Computed values

LDA gives Mg$_{2}$Zn$_{2}$STe$_{3}$ in Pmm2 (remark: doubtful) an orientationally averaged electronic relative permittivity ε$_{r}$,∞ of 6.998 and a long-wavelength index of refraction (isotropic average) of 2.645. r2SCAN+SOC predicts that Sc$_{4}$N$_{3}$ in I4/mmm has a ΔE$_{f}$ of -1.86 eV atom⁻¹. PBEsol predicts that moganite (silica) in C2/c (+0.5% (010) biaxial strain) has a calculated direct band gap of 5.879 eV. Experiment gives unstrained SiO2 (P42/mnm) an optical gap of 8.75 eV (single crystal, 290 K, optical absorption threshold). PBEsol gives La4SiSeS2 in P2/m (on the lattice of Y4SiSeS2) an electron-phonon mass enhancement parameter λ of 0.281 and an electron mean free path at 300 K of 8.905 nm. LDA+SOC gives Mn$_{2}$Fe$_{4}$Al$_{3}$In$_{3}$ in I4/mmm a net spin moment of 1.09 μ_B/atom. r2SCAN gives VWRuC in P$\bar{6}$m2 a ΔE$_{f}$ of -0.25 eV atom⁻¹. HSE06+BSE predicts that Sr4YSc7O16 in Pm (at 8 GPa) has an index of refraction at 589 nm (excitons included) of 2.115. HSE06 gives Ir$_{5}$Ni in P4/mmm ((110) in-plane biaxial strain of +2%, no out-of-plane cell relaxation) a lowest q = 0 optical phonon frequency ν$_{opt}$ (minus sign if imaginary) of 69.50 cm-1. PBEsol gives AuCu3 in Pmm2 (on the lattice of AuAg3) a calculated band gap of 0.00 eV. Experimentally, unstrained AuCu3 (Fm-3m) has a band gap of 0 eV (a metal, no gap). HSE06 predicts that MgV$_{2}$Se$_{4}$ in C2/m (remark: doubtful: a missing or small moment may come from starting with too little spin, or none) has a calculated band gap of 0.00 eV. PBEsol predicts that In$_{3}$GaAlSb$_{5}$ in R3m ([0001], [1$\bar{1}$00] shear strain component = +1.5%) has an E$_{strained}$ − E$_{unstrained}$ of 0.458 meV atom⁻¹ and a τ of 0.303 GPa. HSE06 gives AgBi$_{3}$O$_{6}$ in P2/m (using the CuBi$_{3}$O$_{6}$ cell parameters) a calculated band gap of 1.61 eV. PET-MAD-S 1.6 (machine-learned potential) gives NaSbTe$_{2}$ in R3m a C$_{44}$ of 6.93 GPa, a Poisson's ratio (Hill) of 0.315, a longitudinal wave velocity of the polycrystalline aggregate of 2.893 km s⁻¹, an isotropic aggregate V$_{S}$ of 1.504 km s⁻¹ and an elastic Debye temperature θ$_{D}$ of 157.3 K. HSEsol predicts that zinc-blende silicon carbide has a calculated band gap of 2.17 eV. When SiC (F-43m) is measured, the band gap is 2.39 eV (cubic, 300 K). PBEsol predicts that TiMnCoSn in F$\bar{4}$3m (-1.5% (001) biaxial strain) (remark: without LO-TO splitting) has a maximum zone-center phonon frequency (no LO-TO splitting) of 279 cm-1. PBEsol predicts that monoclinic Ag2SSeSnTe in Cc has an incompressibility of 50 GPa.